Calculated properties

c-sodium tetrathioantimonate was studied in HSE06@PBE, where its calculated direct band gap equals 3.112 eV.
BaAg2As2 (space group I4/mmm) was studied in PET-MAD-S 1.6 (machine-learned potential), where its volume per atom equals 23.5 Å³ per atom. Experimentally, it has a volume of 23.02 Å³/atom (295 K, diffraction).
Within r2SCAN+D3(BJ), the AlGaN₆Sc₄ (010) surface (space group No. 12) (9.2 Å thin film) is found to have a calculated direct band gap of 1.339 eV.
The (110) surface of Na4H3F (space group P4/mmm) (12.0 Å film) was studied in DFT (PBE), where its surface energy per unit area equals 0.21 J/m^2.